Computed values

O2SZn3 [Imm2] was studied in PW91, where its calculated band-gap energy equals 0.48 eV.

InGa3Se3S [P3m1] was studied in PBE+D3(BJ), where its calculated band-gap energy equals 0.73 eV.

Within WC, Ga3InO6 [Cm] is found to have a calculated band-gap energy of 1.44 eV. Experiment gives In0.5Ga1.5O3 (alloy, monoclinic beta-Ga2O3 type (dominant), C2/m) a band gap of 4.55 eV (film).

Within vdW-DF-C09, Ba2BiO6Ta [P2_1/c] is found to have a calculated band-gap energy of 0.00 eV. In the lab, Ba2BiO6Ta (R-3) shows a band gap of 3.2 eV (film, 40 nm, optical absorption).

GeSi3O8 [P3m1] was studied in DFT-PBEsol, where its calculated band-gap energy equals 4.76 eV.

Within DFT-r2SCAN, ThCr2Si2-type Ir2Si2Y (under 3 GPa) is found to have a calculated band-gap energy of 0.00 eV. Experimentally, Ir2Si2Y (P4/nmm) at ambient pressure has a band gap of 0 eV (a metal, no gap).

CrVO4-type PVO4 [Cmcm] (spins alternating (001) planes) was studied in DFT-PBE, where its calculated band-gap energy equals 0.45 eV.

Within HSE06@PBE, wurtzite boron monophosphide [P6_3mc] is found to have a calculated band-gap energy of 1.67 eV. Experimentally, BP (F-43m) has a band gap of 2.0 eV (300 K).

C4Si3Sn [Amm2] (uniaxial strain ∥ [100]: +1.6%, transverse dimensions constant) was studied in DFT (LDA), where its calculated band-gap energy equals 0.96 eV.

Within DFT (LDA), AlAs4B3 [Pmm2] is found to have a calculated band-gap energy of 0.66 eV.

Within DFT-HSE06, LaYTaNbO8 [P2] is found to have a calculated band-gap energy of 5.04 eV.

MgY2Se4 [P-6m2] was studied in GW (G0W0@PBEsol), where its calculated band-gap energy equals 2.80 eV.

A 2D form of AlSbSe2Te (lattice parameters set to SbScSe2Te values) was studied in DFT-PBEsol, where its calculated band-gap energy equals 0.61 eV.

GaN (gallium mononitride) [P6_3/mmc] was studied in DFT (LDA), where its calculated band-gap energy equals 1.34 eV. In experiments on GaN (hexagonal, P63mc), the band gap is 3.4 eV.

Within PBE+D3(BJ), AgNS2 [Imm2] (under 2 GPa) is found to have a calculated band-gap energy of 0.00 eV.

Within DFT-PBEsol, H2NaO2Rb [Pm] is found to have a calculated band-gap energy of 2.57 eV.

O6Pb2RuSn [C2/m] was studied in DFT-PBEsol, where its calculated band-gap energy equals 0.00 eV.

MgHg3Zn2S6 [P3m1] was studied in HSE06@PBE, where its calculated band-gap energy equals 1.22 eV.

t-zirconium(IV) oxide was studied in GW (G0W0@PBE), where its calculated band-gap energy equals 5.55 eV. In the lab, ZrO2 (P42/nmc) shows a band gap of 5.8 eV (tetragonal).

Within WC, Ti3Co3GeSi2 [P-62m] (at 3 GPa) is found to have a calculated band-gap energy of 0.00 eV.

Within DFT-r2SCAN, TiYSc2O6 [R32] (remark: doubtful) is found to have a calculated band-gap energy of 0.00 eV.

Al2MoW [C2/m] (+2% (001) biaxial strain, out-of-plane dimension fixed) was studied in rev-vdW-DF2, where its calculated band-gap energy equals 0.00 eV.

Co2FeNi2 [I4/mmm] was studied in DFT-PBE, where its calculated band-gap energy equals 0.00 eV.

Within PBE+D3(BJ), Al3AsP2 [P3m1] (lattice parameters set to Ga3P2As values) is found to have a calculated band-gap energy of 1.34 eV.

Ga2SSe [R3m] was studied in r2SCAN+D3(BJ), where its calculated band-gap energy equals 1.68 eV.

Within DFT-r2SCAN, BaAlSn [P-6m2] is found to have a calculated band-gap energy of 0.00 eV.

Within DFT-HSE06, O6Pb2SbSc [P4/mmm] is found to have a calculated band-gap energy of 3.43 eV.

Within DFT-HSE06, CrN5Ti3Zr [I4mm] is found to have a calculated band-gap energy of 0.00 eV.

Within HSE06@PBE, O2PbSn [P4mm] ([110] axis strained uniaxially by +0.5%) is found to have a calculated band-gap energy of 1.26 eV.

BaSrHf2O6 [P4/mmm] (P4/mmm order with 67% unlike pairs) was studied in HSE06@PBE, where its calculated band-gap energy equals 5.44 eV.

Within DFT-r2SCAN, BaSe3V [P6_3/mmc] (ferromagnetic) is found to have a calculated band-gap energy of 0.00 eV.

As2GaIn3P2 [P-4m2] was studied in DFT-HSE06, where its calculated band-gap energy equals 0.75 eV.